DFT results

PW91 gives GeS₄Sb₂ [No. 160] (-1% uniaxial strain along [0001]) (remark: doubtful: the gap is so narrow that the bands may be crossed or inverted) a calculated smallest direct gap of 0.197 eV.
r2SCAN+rVV10 predicts that NbS₆Sn₂ [No. 164] (at 2 GPa) has a volume of 20.7 Å³ per atom.
DFT-PBEsol gives AlGa [No. 12] a mean Fermi velocity of 12.93 10⁵ m/s.
DFT-PBEsol gives Cd₃Ga₃K₂ [No. 160] a volume of 23.5 Å³ per atom.
EAM (force field) gives Fe2Co3Ni3 [P4mm] a bulk modulus of 160 GPa.
PBE+D3(BJ) gives Mo₂S₃Te [No. 44] (at 6 GPa) a longest distance from Te to its first shell of neighbours of 2.678 Å and a change in volume of -8.570 %.
Measurements on O5Ta2 (Pmmm) find a volume of 12.73 Å³/atom (diffraction). optB88-vdW predicts that O₅Ta₂ [No. 12] has a volume of 13.4 Å³ per atom.
DFT-r2SCAN predicts that In2TeS [R-3m] has a volume of 26.2 Å³ per atom.